Simulation summary

| crystal | symmetry | case | functional | largest atomic spin magnetic moment [μ_B] | measured |
|---|---|---|---|---|---|
| orthorhombic BaV$_{4}$P$_{4}$ | Cmce | - | PBE | 1.770 | - |
| rhombohedral LaFeO$_{3}$ | R3m | - | r2SCAN | 3.918 | LaFeO3 (Pnma): ordered moment 4 μB (for Fe, 290 K, neutron powder diffraction) |
| monoclinic NaCrP$_{2}$S$_{7}$ | C2 | - | HSE06 | 3.003 | - |
| KCoO2 | I-4 | -0.75% biaxial strain in the (001) plane | PBEsol+U | 2.799 | - |